With PBEsol, we obtain for cubic BAs (remark: without LO-TO splitting) a highest-frequency Γ mode without LO–TO splitting of 691 cm^-1. As measured, it has a highest zone-centre phonon of 698 cm⁻¹ (zinc blende, single crystal, 294 K, Raman spectroscopy).

With PBEsol, we obtain for PbGa2MgN4 (Pmm2) (remark: without LO-TO splitting) a highest-frequency Γ mode without LO–TO splitting of 649 cm^-1.

With optB88-vdW, we obtain for rocksalt HfN (+3.6% shear strain between [110] and [001]) (remark: without LO-TO splitting) a highest-frequency Γ mode without LO–TO splitting of 488 cm^-1.

With r2SCAN, we obtain for Cd2B (P-3m1) (on the lattice of Mg2B) (remark: without LO-TO splitting) a highest-frequency Γ mode without LO–TO splitting of 600 cm^-1.

With r2SCAN, we obtain for ordered CaS0.25Se0.75 (Cmmm) (-3.6% biaxial strain in the (001) plane) (remark: without LO-TO splitting) a highest-frequency Γ mode without LO–TO splitting of 283 cm^-1.

With HSE06, we obtain for LiAlI4 (I-4) (remark: without LO-TO splitting) a highest-frequency Γ mode without LO–TO splitting of 340 cm^-1.

With SevenNet-l3i5 (machine-learned potential), we obtain for TaAuAl (P63/mmc) (remark: without LO-TO splitting) a highest-frequency Γ mode without LO–TO splitting of 270 cm^-1.

With PBEsol, we obtain for WSrF6 (P312) (remark: without LO-TO splitting) a highest-frequency Γ mode without LO–TO splitting of 620 cm^-1.

Calculations on GaZn2SrGe (I4mm) with HISS (remark: without LO-TO splitting) yield a highest-frequency Γ mode without LO–TO splitting of 226 cm^-1.

Calculations on Sr2AlTaO6 (I4/m) (on the lattice of Sr2AlBiO6) with PBEsol (remark: without LO-TO splitting) yield a highest-frequency Γ mode without LO–TO splitting of 789 cm^-1.

Calculations on FeLiO6Cl (P312) with HSE06 (remark: without LO-TO splitting) yield a highest-frequency Γ mode without LO–TO splitting of 847 cm^-1.

Calculations on Mg2B (P-3m1) with SevenNet-0 (machine-learned potential) (remark: without LO-TO splitting) yield a highest-frequency Γ mode without LO–TO splitting of 572 cm^-1.

Calculations on ordered InAs0.8Sb0.2 (R3m) (at 2 GPa) with PBEsol (remark: without LO-TO splitting) yield a highest-frequency Γ mode without LO–TO splitting of 226 cm^-1.

With PET-MAD-S 1.6 (machine-learned potential), we obtain for omega-phase Ti (+1.5% uniaxial strain along [0001]) (remark: without LO-TO splitting) a highest-frequency Γ mode without LO–TO splitting of 212 cm^-1.

With r2SCAN, we obtain for CaCsP (P4/nmm) (remark: without LO-TO splitting) a highest-frequency Γ mode without LO–TO splitting of 244 cm^-1.

Calculations on LaYMo2N6 (Pm) (-1.2% uniaxial strain along [001]) with r2SCAN (remark: without LO-TO splitting) yield a highest-frequency Γ mode without LO–TO splitting of 945 cm^-1.

With PBEsol, we obtain for PdAg2Mg6 (P-3m1) (remark: without LO-TO splitting) a highest-frequency Γ mode without LO–TO splitting of 290 cm^-1.

Calculations on GaFe (Cmcm) with PBEsol (remark: not the ground state; without LO-TO splitting) yield a highest-frequency Γ mode without LO–TO splitting of 294 cm^-1.

With PBEsol, we obtain for SnZrBa2O6 (Fm-3m) (at 1.5 GPa) (remark: without LO-TO splitting) a highest-frequency Γ mode without LO–TO splitting of 782 cm^-1.

With PBEsol, we obtain for ordered Mg0.4Cd0.4Hg0.2Te (R3m) (at 3 GPa) (remark: without LO-TO splitting) a highest-frequency Γ mode without LO–TO splitting of 290 cm^-1.

With rVV10, we obtain for In3AlS6 (Cm) (remark: without LO-TO splitting) a highest-frequency Γ mode without LO–TO splitting of 509 cm^-1.

With r2SCAN, we obtain for Sr3Sc2Ag2O5Se2 (I4/mmm) (remark: without LO-TO splitting) a highest-frequency Γ mode without LO–TO splitting of 755 cm^-1.

With optPBE-vdW, we obtain for B2 KH (remark: without LO-TO splitting) a highest-frequency Γ mode without LO–TO splitting of 408 cm^-1.

With r2SCAN, we obtain for gamma-Si3N4 (+3% uniaxial strain along [111]) (remark: without LO-TO splitting) a highest-frequency Γ mode without LO–TO splitting of 953 cm^-1. Measurements on unstrained Si3N4 (P63/m) find a highest zone-centre phonon of 1047 cm⁻¹ (Raman).